Calculations on Ta$_7$Ir (space group #139) with AM05 yield a DOS near E$_F$ (about ±0.2 eV) of 0.699 states/eV per atom.
Calculations on Sr$_2$ZnGa$_3$ (space group #8) with PET-OMat-S (machine-learned potential) yield an atomic volume of 24.2 Å³/atom.
With vdW-DF2, we obtain for RbBaSrTlI$_6$ (space group #146) an average electron effective mass of 1.00 m0.
With RS-DDH, we obtain for Sr2As2O2S3 (space group C2/m) a calculated band gap of 1.81 eV.
With TPSS, we obtain for Sc$_2$SiTe (space group #166) (+1% biaxial strain in the (10-10) plane) a DOS near E$_F$ (about ±0.2 eV) of 0.197 states/eV per atom and a mean Fermi velocity ⟨v$_F$⟩ of 5.477 10⁵ m/s.
Calculations on Sc2GaAl (space group Pmma) with r²SCAN yield a DOS near E$_F$ (about ±0.2 eV) of 0.409 states/eV per atom.
Calculations on MgHgCdS3 (space group Imm2) (on the lattice of MgHgZnS3) with GGA-PBEsol (remark: without LO-TO splitting) yield an ω$_{max}$(Γ) of 401 1/cm.
Calculations on τ-manganese aluminum (-2.4% biaxial strain in the (110) plane) with rev-vdW-DF2 yield a lowest optical-branch frequency at the BZ center (negative for an imaginary mode) of 280.3 1/cm.
Calculations on Ba$_3$PtAu$_2$Sb$_3$ (space group #155) with PET-OMat-S (machine-learned potential) yield an elastic stiffness constant C$_{44}$ of 17.71 GPa, a Poisson's ratio ν$_H$ in the Hill approximation of 0.312, a longitudinal wave speed c$_L$ in a polycrystal of 3.134 km/s, an isotropic aggregate V$_S$ of 1.637 km/s and a θ$_D$ from the mean sound velocity of 172.6 K.
Calculations on La$_2$TeSeH$_2$ (space group #187) with GGA-PBEsol yield an elastic stiffness constant C$_{13}$ of 38.07 GPa, an elastic stiffness constant C$_{33}$ of 142.1 GPa, an elastic stiffness constant C$_{44}$ of 51.48 GPa, a Poisson's ratio ν$_H$ in the Hill approximation of 0.224, a longitudinal wave speed c$_L$ in a polycrystal of 4.593 km/s and an isotropic aggregate V$_S$ of 2.739 km/s.
As measured, unstrained SiC (P63mc) has a volume of 10.34 Å³/atom (diffraction). With GGA-PBEsol, we obtain for 2H-carborundum (space group #186) (+1% uniaxial strain along [11-20]) an atomic volume of 10.4 Å³/atom.
Calculations on ZrRuNiAl (space group #216) with r²SCAN yield a bulk modulus K of 182 GPa.
Calculations on CaF2 (space group Fm-3m) (+2.25% shear strain between [110] and [001]) with AM05 yield a lowest optical-branch frequency at the BZ center (negative for an imaginary mode) of 244.9 1/cm.
With GGA-PBEsol, we obtain for BaSrSn (space group #216) (remark: doubtful: the gap is so narrow that the bands may be inverted) an average electron effective mass of 1.06 m0.
Calculations on Ti3InO (space group Cmmm) with AM05 yield a calculated band gap of 0.00 eV.
Calculations on Li$_4$Zr$_2$Se$_3$S$_3$ (space group #8) with PET-OMat-S+D3(BJ) (machine-learned potential) yield a lowest optical-branch frequency at the BZ center (negative for an imaginary mode) of 44.54 1/cm.